First-principles data

## Ga2NSb (space group No. 26), uniaxial strain ε = -2.4% along [100]
HISS results
density of states within about 0.2 eV of the Fermi level: 0.117 states/eV per atom
energy relative to the unstrained cell: 4.181 meV/atom
uniaxial stress, positive in tension: -2.786 GPa

## Mg2La3Sn (space group No. 65)
HSE06 hybrid DFT results
density of states within about 0.2 eV of the Fermi level: 0.780 states/eV per atom

## Rb2InBi (space group No. 63)
DFT (PBEsol) results
elastic Debye temperature: 96.47 K

## rhombohedral AlF3
mBEEF results
volume: 11.1 Å³ per atom
measured: volume 10.90 Å³/atom (diffraction)

## Ce2O2S (space group No. 164)
r2SCAN meta-GGA results
net moment: 0.40 μB per atom

## Ca2Sb2O7 (space group No. 12)
DFT-LDA results
hole mass (harmonic mean over directions): 1.982 m_e

## MoWO6 (space group No. 85)
DFT (PBEsol) results
lowest optical phonon at the zone centre (negative if imaginary): -186.1 cm⁻¹

## Ir2ZnGe (space group No. 123)
r2SCAN-L results
energy of formation: -0.15 eV per atom